Computed values

Ruddlesden-Popper SrLa2Al2O7 (space group I4/mmm)
functional: DFT (r2SCAN)
ρ: 6.10 g/cc
energy above the lowest-energy combination of other phases: 5 meV/atom
atomization energy per atom: 6.57 eV atom⁻¹

Ba2HfZrO6 (space group Fm-3m)
functional: hybrid DFT (HSE06)
calculated energy band gap: 4.91 eV

thiospinel CuIr2S4 (space group Fd-3m)
functional: DFT (r2SCAN)
volume per atom: 17.1 Å³ per atom
experiment: volume = 17.05 Å³/atom (295 K, diffraction)

LaMgSi (space group P4/nmm)
functional: DFT (r2SCAN)
formation energy from the elements: -0.58 eV atom⁻¹

Sn(SO3)(SO4) (space group P3)
functional: r2SCAN+rVV10
energy gain upon hole self-trapping: 1.13 eV
hole polaron level depth (ε_pol − E_VBM): 2.51 eV

alpha-SrBr2
functional: r2SCAN+U, at the ground state's structure
estimated depth of the Eu²⁺ 5d level below the conduction band minimum: 1.29 eV

MgSnI4 (space group C2/m)
functional: HSE06+D3
calculated minimum direct energy gap: 2.72 eV
ρ: 5.03 g/cc
energy above the lowest-energy combination of other phases: 21 meV/atom

PrPdCu4 (space group F-43m)
functional: DFT (r2SCAN)
volume per atom: 15.1 Å³ per atom

arsenopyrite-type RhSb2
functional: DFT (PBEsol)
volume per atom: 21.7 Å³ per atom
experiment: volume = 21.58 Å³/atom (diffraction)

KMo3Se3 (space group P63/m)
functional: DFT (PBE)
ρ: 5.53 g/cc
energy above the lowest-energy combination of other phases: -89 meV/atom
atomization energy per atom: 4.68 eV atom⁻¹

GaSb, doped with 10^20.18 cm⁻³ Zn, grown at 700 °C with anion share 0.6
functional: HSE (33% exact exchange) defect energies in mass action
remark: in holes, at the solubility limit
log10 of the doping limit in cm⁻³: 20.54

CuI:Zn (N_Zn = 10^15 cm⁻³, T_growth = 150 °C, anion share = 1)
functional: VASP (PBEsol with hybrid band edges)
log₁₀ of the free-hole density nh in cm⁻³: 18.84
acceptor level EA: 0.150 eV
log10 of the compensating charge density in cm⁻³: 15.21

ZrCuGa (space group P63/mmc), (10-12) surface
functional: DFT (r2SCAN)
surface energy γ: 1.55 J/m2

germanium-doped GaSb with a dopant concentration of 10^19.9 cm⁻³, annealed at 350 °C after growth at 575 °C, an anion share of 0 and a hydrogen partial pressure of 10^−3 bar
functional: VASP (PBEsol with hybrid band edges)
log₁₀ of the free-hole density nh in cm⁻³: 19.89
acceptor level EA: 0.0104 eV
log10 of the compensating charge density in cm⁻³: 17.91
chemical-potential supersaturation: -0.177 eV

NbN on nitride planes Al·Al·Al·Al·Al·Al·Al·Al·Al·In·Al·Al on GaN at +0% strain, In in channel plane 3
functional: our DFT code (PBE)
remark: planes in order from the GaN
sheet carrier density: 15.8 10¹²/cm²
smallest out-of-plane buckling of a nitride atomic layer: 0.57 Å
2DEG depth: 5.90 Å
subband spacing: 0.930 eV

V3Pt (space group Pm-3m)
functional: DFT (PBE)
volume per atom: 14.0 Å³ per atom
experiment: volume = 15.04 Å³/atom (diffraction)